NaCl-type terbium mononitride by r2SCAN (remark: 4f levels left out) => slope of Eg versus pressure -12.5 meV/GPa, calculated volume deformation potential of the band gap aV 2.15 eV, calculated dE_g^dir/d ln V 3.10 eV, modulus of hydrostatic compression 171 GPa [lab value: bulk modulus = 176 GPa (high-pressure X-ray powder diffraction to 43 GPa)]
orthorhombic MgNiO3 (Pnma, No. 62) by r2SCAN+U shifted to the HSE06 gap => calculated E_onset − Eg 0.11 eV, direct absorption edge (α = 10 μm⁻¹) 1.53 eV, α_dir(589 nm) 43 per μm, ideal PCE at 0.5 μm absorber thickness (direct transitions only) 29.1 %
gamma-brass Au5Cd8 by r2SCAN => electronic DOS at the Fermi energy 0.14 per eV per atom
orthorhombic Ti5Ir6Ga (Immm, No. 71) by r2SCAN => electronic DOS at the Fermi energy 0.50 per eV per atom